Within r2SCAN+rVV10, Ni on the Fe site (NiFe) in CaFeSbO₅ (C2/c) (1/4 substitution) is found to have a calculated largest spacing between adjacent energy levels near the Fermi level of 1.204 eV and a calculated energy gap between occupied and unoccupied states of 1.204 eV. Within r2SCAN+D3(BJ)-ATM, In₆AlP₂As₅ (Cm) is found to have a calculated largest spacing between adjacent energy levels near the Fermi level of 0.576 eV and a calculated energy gap between occupied and unoccupied states of 0.576 eV. Within hybrid DFT (HSE06), MgCd4Hg3S8 (P3m1) is found to have a calculated largest spacing between adjacent energy levels near the Fermi level of 1.329 eV and a calculated energy gap between occupied and unoccupied states of 1.329 eV. Within DFT-PBEsol, Zr on the Hf site (ZrHf) in a sheet of HfS₂ (1/16 substitution) is found to have a calculated largest spacing between adjacent energy levels near the Fermi level of 1.087 eV and a calculated energy gap between occupied and unoccupied states of 1.087 eV. altaite (PbTe) was studied in HSE03, where its calculated largest spacing between adjacent energy levels near the Fermi level equals 1.039 eV and its calculated energy gap between occupied and unoccupied states equals 1.039 eV. In the lab, it shows a band gap of 0.19 eV (rock salt, 4 K, earlier experiment). Within PBE0, a neutral C vacancy in monoclinic BaCO3 (P21/m) (40-atom cell) is found to have a calculated largest spacing between adjacent energy levels near the Fermi level of 5.488 eV and a calculated energy gap between occupied and unoccupied states of 5.488 eV. P on the Se site (PSe) in NbSeI₃ (C2/c) (1/8 substitution) was studied in rVV10 (remark: doubtful: it relaxed to a cell whose proportions differ from the given one's by over 8%), where its calculated largest spacing between adjacent energy levels near the Fermi level equals 0.280 eV and its calculated energy gap between occupied and unoccupied states equals 0.187 eV. Within N12, Cd₂Zn₂S₃Te (Pm) is found to have a calculated largest spacing between adjacent energy levels near the Fermi level of 0.861 eV and a calculated energy gap between occupied and unoccupied states of 0.861 eV. Within DFT-PBEsol, Al on the Mn site (AlMn) in Mg₂MnO₃ (Immm) (1/6 substitution) (remark: doubtful: it relaxed to a cell whose proportions differ from the given one's by over 8%) is found to have a calculated largest spacing between adjacent energy levels near the Fermi level of 0.699 eV and a calculated energy gap between occupied and unoccupied states of 0.000 eV. As on the Se site (AsSe) in a sheet of GeSSe (5.56% As-doped) was studied in hybrid DFT (HSE06), where its calculated largest spacing between adjacent energy levels near the Fermi level equals 1.282 eV and its calculated energy gap between occupied and unoccupied states equals 0.000 eV. Within DFT-PBEsol, Ag on the Ca site (AgCa) (site 1 of 3) in breyite (CaSiO₃) (P-1) (1/6 substitution) is found to have a calculated largest spacing between adjacent energy levels near the Fermi level of 3.111 eV and a calculated energy gap between occupied and unoccupied states of 0.360 eV. A neutral O self-interstitial (Oᵢ) in MgCd₂Zn₅O₈ (Pm) (cell size N_atoms = 32) was studied in hybrid DFT (HSE06), where its calculated largest spacing between adjacent energy levels near the Fermi level equals 2.042 eV and its calculated energy gap between occupied and unoccupied states equals 2.042 eV. Ge on the Bi site (GeBi) in Ba₂BiSbO₆ (C2/m) (1/4 substitution) was studied in DFT (LDA), where its calculated largest spacing between adjacent energy levels near the Fermi level equals 0.741 eV and its calculated energy gap between occupied and unoccupied states equals 0.000 eV. A neutral Si-on-Ge antisite (SiGe) (site 2 of 5) in ordered Si₀.₅Ge₂.₅N₄ (Pm) (cell size N_atoms = 28) was studied in DFT (LDA), where its calculated largest spacing between adjacent energy levels near the Fermi level equals 2.551 eV and its calculated energy gap between occupied and unoccupied states equals 2.551 eV. Co on the Al site (CoAl) in LiAlTe₂ (I-42d) (1/10 substitution) was studied in HISS (remark: doubtful), where its calculated largest spacing between adjacent energy levels near the Fermi level equals 1.508 eV and its calculated energy gap between occupied and unoccupied states equals 1.262 eV. Sb₂S₂Se (C2/m) was studied in rev-vdW-DF2, where its calculated largest spacing between adjacent energy levels near the Fermi level equals 0.823 eV and its calculated energy gap between occupied and unoccupied states equals 0.823 eV. Experiment gives Sb2S2Se (alloy, Pnma) a band gap of 1.42 eV (film, optical transmission). RbKPtTe2 (Imm2) was studied in HISS, where its calculated largest spacing between adjacent energy levels near the Fermi level equals 1.971 eV and its calculated energy gap between occupied and unoccupied states equals 1.971 eV. chalcopyrite CdSiAs₂ was studied in hybrid DFT (HSE06), where its calculated largest spacing between adjacent energy levels near the Fermi level equals 1.505 eV and its calculated energy gap between occupied and unoccupied states equals 1.505 eV. In experiments on CdSiAs2 (I-42d), the band gap is 1.55 eV (chalcopyrite). Within hybrid DFT (HSE06), Na on the Li site (NaLi) in trigonal KLiSO₄ (1/6 substitution) is found to have a calculated largest spacing between adjacent energy levels near the Fermi level of 7.047 eV and a calculated energy gap between occupied and unoccupied states of 7.047 eV. Within B1WC, Ge on the Sb site (GeSb) in Na₄Ag₂PSb (Amm2) (1/4 substitution) is found to have a calculated largest spacing between adjacent energy levels near the Fermi level of 0.268 eV, a calculated energy gap between occupied and unoccupied states of 0.000 eV, a net μ_spin per cell of 0.996 Bohr magnetons and a maximum local spin moment of 0.231 Bohr magnetons. Cd5Zn3Se8 (Cm) was studied in evGW0@r2SCAN, where its calculated largest spacing between adjacent energy levels near the Fermi level equals 1.683 eV and its calculated energy gap between occupied and unoccupied states equals 1.683 eV. Within hybrid DFT (HSE06), a neutral F-site vacancy (VF) in CuBiSF₂ (Cmcm) (cell size N_atoms = 30) is found to have a calculated largest spacing between adjacent energy levels near the Fermi level of 1.498 eV and a calculated energy gap between occupied and unoccupied states of 0.000 eV. Within hybrid DFT (HSE06), P substituting for S (site 2 of 3) in Cd3HgS3Te (Pmm2) (1 in 12) (remark: doubtful: the k-mesh, or the interpolation on it, may be too coarse) is found to have a calculated largest spacing between adjacent energy levels near the Fermi level of 0.454 eV, a net μ_spin per cell of 0.995 Bohr magnetons and a maximum local spin moment of 0.184 Bohr magnetons. CsHg₂InSe₄ (I222) was studied in DD-r2SCANH, where its calculated largest spacing between adjacent energy levels near the Fermi level equals 3.127 eV and its calculated energy gap between occupied and unoccupied states equals 3.127 eV. Within hybrid DFT (HSE06), Ga substituting for Si in MgCu2SiS4 (I-42m) (1 in 4) is found to have a calculated largest spacing between adjacent energy levels near the Fermi level of 2.861 eV and a calculated energy gap between occupied and unoccupied states of 0.000 eV. As measured, undoped MgCu2SiS4 (orthorhombic, Pmn21) has a band gap of 3.2 eV. Within r2SCAN+rVV10, a neutral O-site vacancy (VO) (site 3 of 3) in BaTiO₃ (C2/m) (cell size N_atoms = 30) is found to have a calculated largest spacing between adjacent energy levels near the Fermi level of 3.010 eV and a calculated energy gap between occupied and unoccupied states of 0.595 eV. When undoped BaTiO3 (tetragonal, P4mm) is measured, the band gap is 3.3 eV. A neutral Se-site vacancy (VSe) (site 1 of 6) in WMo₃S₂Se₆ (Pm) (cell size N_atoms = 24) was studied in DFT (LDA), where its calculated largest spacing between adjacent energy levels near the Fermi level equals 0.254 eV and its calculated energy gap between occupied and unoccupied states equals 0.254 eV. Within hybrid DFT (HSE06), monoclinic LaTaO₄ (P2₁/c) is found to have a calculated largest spacing between adjacent energy levels near the Fermi level of 4.978 eV and a calculated energy gap between occupied and unoccupied states of 4.978 eV. Within hybrid DFT (HSE06), As on the N site (AsN) (site 5 of 6) in BaN₆ (P2₁/m) (1/48 substitution) is found to have a calculated largest spacing between adjacent energy levels near the Fermi level of 4.039 eV and a calculated energy gap between occupied and unoccupied states of 4.039 eV. Within r2SCAN+D3(BJ)-ATM, a neutral Ga-site vacancy (VGa) (next to 1 Ga, 2 S and 1 Te) in a sheet of ordered GaTe₀.₅S₀.₅ (cell size N_atoms = 32) is found to have a calculated largest spacing between adjacent energy levels near the Fermi level of 1.699 eV and a calculated energy gap between occupied and unoccupied states of 0.000 eV. Ag on the Si site (AgSi) (site 1 of 2) in SiO₂ (Ibam) (1/18 substitution) was studied in hybrid DFT (HSE06), where its calculated largest spacing between adjacent energy levels near the Fermi level equals 4.596 eV, its calculated energy gap between occupied and unoccupied states equals 1.340 eV, its net μ_spin per cell equals 1 Bohr magnetons and its maximum local spin moment equals 0.197 Bohr magnetons. In the lab, undoped SiO2 (phase not stated) shows a band gap of 9.0 eV (300 K). Within HISS, S on the O site (SO) (4-fold site) in Mg₂BiAsO₆ (Cmcm) (1/24 substitution) is found to have a calculated largest spacing between adjacent energy levels near the Fermi level of 4.736 eV and a calculated energy gap between occupied and unoccupied states of 4.736 eV.